DFT results

RbKS₃ (Cmc2₁, orthorhombic), +3% uniaxial deformation along [001]
functional: HSE06@PBE
calculated smallest direct gap: 2.424 eV

InGaTe₂ (I222, orthorhombic), (001) in-plane biaxial strain of -1.5%
functional: vdW-DF-C09
calculated electronic band gap: 0.00 eV

MnGa₂O₄ (Fd-3m, cubic)
functional: DFT (PBE)
atomic volume: 11.1 Å^3/atom

WS₂, freestanding sheet, under an in-plane biaxial strain of -1.5%
functional: HSE06 hybrid DFT
CBM depth below vacuum: 3.44 eV

SrZn₂Ga₂ (P4/nmm, tetragonal)
functional: PW91
ΔEf: -0.36 eV per atom

InNiSb (Pna21)
functional: DFT (PBE)
net spin moment: 0.00 μB/atom

MoSSe (P3m1, trigonal), under biaxial strain of +1% in the (0001) plane, other dimensions fixed
functional: HSE06@PBE
calculated smallest direct gap: 1.050 eV

cubic perovskite CaTiO₃
functional: DFT-LDA
Poisson's ratio (Hill): 0.261
speed of sound (longitudinal, polycrystalline): 9.412 km/s
shear sound speed (polycrystalline): 5.351 km/s
Debye temperature from elastic constants: 794.8 K
measured: CaTiO3 (orthorhombic, Pnma): longitudinal speed of sound = 8.84 km/s (polycrystal); CaTiO3 (perovskite, Pnma): Poisson's ratio = 0.25, transverse speed of sound = 5.07 km/s (isotropic aggregate), Debye temperature = 750 K (from elastic constants, from room-temperature mean sound velocity)

In₂Ga₃AlN₆ (P3m1, trigonal)
functional: DFT (PBE)
calculated electronic band gap: 0.59 eV

Al₃AsSb₂ (Imm2, orthorhombic)
functional: PET-MAD-S 1.6 (machine-learned potential)
Hill shear modulus: 31.65 GPa
VRH-averaged elastic modulus E: 79.76 GPa
Poisson's ratio (Hill): 0.260
empirically predicted hardness HV: 4.778 GPa
speed of sound (longitudinal, polycrystalline): 4.901 km/s
shear sound speed (polycrystalline): 2.791 km/s

2H-CuGaO₂
functional: MACE-MPA-0 (machine-learned potential)
remark: without LO-TO splitting
highest phonon wavenumber at q = 0 (without LO–TO splitting): 663 cm^-1
measured: CuGaO2 (rhombohedral delafossite, R-3m): highest zone-centre phonon = 729 cm⁻¹ (Raman spectroscopy)

Y2PTe2S (P-3m1), at 8 GPa
functional: DFT (PBE)
density of electronic states g(E) within roughly 0.2 eV on either side of the Fermi level: 0.735 states/eV per atom